GGA-PBEsol gives cubic Ba2CaTeO6 [Fm-3m, #225] an incompressibility of 116 GPa.

vdW-DF2 gives GaAlN2 [P3m1] (+1.5% biaxial strain in the (0001) plane) a calculated bandgap of 2.85 eV.

GGA-PBEsol gives tetragonal ordered PbHf0.5Ti0.5O3 [I4mm, #107] (-1% biaxial strain in the (100) plane) a directionally averaged hole effective mass (harmonic mean) of 0.481 m_e, an elastic strain energy of 2.289 meV atom⁻¹ and a mean in-plane stress σ∥ (positive = tensile) of -2.575 GPa.

GGA-PBE gives Si2CO6 [C2] (+2.4% uniaxial strain along [010], other dimensions held) an electron band mass of 0.77 m_e.

GGA-PBEsol predicts that CaNd2FeO6 [R-3] (remark: doubtful: the gap is so narrow that the bands may be crossed or inverted) has a calculated bandgap of 0.09 eV.

r²SCAN gives monoclinic Na3F2Cl [C2/c, #15] a mean atomic volume of 15.7 Å3/atom.

GGA-PBEsol gives hexagonal GdYN2 [P-6m2, #187] (at 10 GPa) a frequency of the lowest Γ-point optical mode (negative values denote imaginary frequencies) of -83.87 cm-1.

GGA-PBE gives cubic Li3Bi [Fm-3m] a calculated minimum direct energy gap of 0.939 eV.

GGA-PBEsol gives CaPt5 [P6/mmm] (-1% biaxial strain in the (11-20) plane) a mean atomic volume of 17.6 Å3/atom.

PET-OMAD-S (machine-learned potential) predicts that Pb2MgBr6 [P-3m1] (remark: without LO-TO splitting) has a top zone-centre optical mode of 281 cm-1.

GGA-PBEsol predicts that RuCuAl [Fmmm] (+2.4% uniaxial strain along [001]) has a calculated bandgap of 0.00 eV.

rev-vdW-DF2 gives a sheet of GeSb2Se4 (+1% uniaxial strain in its plane, at right angles to a shortest lattice vector) (remark: doubtful) an electron affinity χ of 5.03 eV.

r2SCAN+SOC gives orthorhombic ordered TaW0.5Mo0.5C2 [Amm2, #38] (+3% biaxial strain in the (010) plane) a DOS near EF (about ±0.2 eV) of 0.590 states/eV per atom.

B3LYP gives trigonal Pb2SnSe3 [P-3m1, #164] (at 2 GPa) a calculated bandgap of 1.00 eV. As measured, Pb2SnSe3 (alloy, Fm-3m) has a band gap of 0.1 eV (film, doped, 2 K, infrared Landau-level magneto-spectroscopy).

GGA-PBEsol gives trigonal ordered Ga0.5In0.25Al0.25Sb [P3m1, #156] a frequency of the lowest Γ-point optical mode (negative values denote imaginary frequencies) of 28.87 cm-1.

SevenNet-0 (machine-learned potential) predicts that tetragonal Pb2HfNbO6 [P4/mmm, #123] (-1% uniaxial strain along [100]) has a mean atomic volume of 14.1 Å3/atom.